## rhombohedral CrFrSe$_{2}$ [R3m], (11$\bar{2}$0) slab, 7.7 Å film
r²SCAN results
electron affinity: 2.21 eV

## monoclinic PtIrGe$_{2}$ [P2$_{1}$/m]
BEEF-vdW results
remark: doubtful: it includes the strain energy of another functional's geometry
formation energy per atom: -0.36 eV per atom

## VRu2Ni [P4/mmm]
WC results
density of states N(E) averaged over approximately E$_{F}$ ± 0.4 eV: 0.841 states/eV per atom

## orthorhombic NiZn$_{3}$O$_{4}$ [Cmmm]
SCAN results
remark: not the ground state
net magnetic moment μ: 0.25 μ_B/atom

## monoclinic Ti$_{2}$KCsO$_{12}$I$_{2}$ [C2]
GGA-PBEsol results
electron band mass: 0.77 mₑ

## rhombohedral Bi$_{2}$AgPtO$_{6}$ [R3], neutral H at an interstitial site, 30-atom cell, from the pure elements
GGA-PBEsol results
E$_{f}$: -0.99 eV

## alpha-Cu$_{2}$BaSe$_{2}$, (001) slab, 5.3 Å film
HSE12s results
calculated direct band gap: 1.484 eV
expt.: bulk Cu2BaSe2 (Pnma): band gap 1.8 eV (powder, 295 K, diffuse reflectance)

## hexagonal GaPd$_{2}$La [P6$_{3}$/mmc], (10$\bar{1}$0) slab, 11.4 Å film
OFR2 results
remark: doubtful: it includes the strain energy of another functional's geometry
surface energy γ: 1.48 J m-2